First-principles data

Cd2SbI in I-42d by GGA-PBEsol → formation energy -0.3 eV per atom
Ga<sub>5</sub>NP<sub>3</sub>As in R3m, no. 160 by optB88-vdW (remark: doubtful: it includes the strain energy of another functional's geometry) → formation energy -0.3 eV per atom
InCu<sub>2</sub>W in P4/mmm, no. 123 by LDA → formation energy 0.3 eV per atom
Ge5S3Se2 in C2/m by PET-OMAD-S (machine-learned potential) → formation energy -0.3 eV per atom
Ga<sub>3</sub>Zr<sub>5</sub>HfN<sub>3</sub> in Cm, no. 8 by r²SCAN → formation energy -1.2 eV per atom
YLiSSe in R3m, no. 160 by RPA@r2SCAN → formation energy -2.1 eV per atom
ordered Zr<sub>0.5</sub>Hf<sub>0.5</sub>NiGe<sub>2</sub> in P4mm, no. 99 by GGA-PBEsol → formation energy -0.6 eV per atom
Al<sub>3</sub>CuLa<sub>3</sub>Si<sub>2</sub> in P-62m, no. 189 by MS1 → formation energy -0.5 eV per atom
Sn<sub>2</sub>Ge<sub>4</sub>Si<sub>3</sub>C<sub>3</sub> in Cm, no. 8 by HSE06 → formation energy 0.6 eV per atom
Ti2Cr3Mo in R-3m by r²SCAN → formation energy 0.1 eV per atom
Ca3ZnO in Pm-3m by r²SCAN → formation energy -1.3 eV per atom
Ga<sub>2</sub>Fe<sub>2</sub>Ge in P-3m1, no. 164 by TM (remark: not the ground state) → formation energy -0.2 eV per atom
ordered Mg<sub>0.25</sub>Hg<sub>0.75</sub>S in P3m1, no. 156 by HSE06 → formation energy -0.6 eV per atom
Bi<sub>2</sub>O<sub>2</sub>Se in Immm, no. 71 by r2SCAN+D4 → formation energy -0.9 eV per atom [experimental value: Bi2O2Se (I4/mmm): formation enthalpy -438 kJ/mol (give or take 0.035, at 298 K, from decomposition pressures)]
TaIr in Cmmm by optB86b-vdW (remark: doubtful: it includes the strain energy of another functional's geometry) → formation energy -0.6 eV per atom
Ni<sub>3</sub>Ti<sub>4</sub> in P6/mmm, no. 191 by PET-OMat-S (machine-learned potential) → formation energy -0.3 eV per atom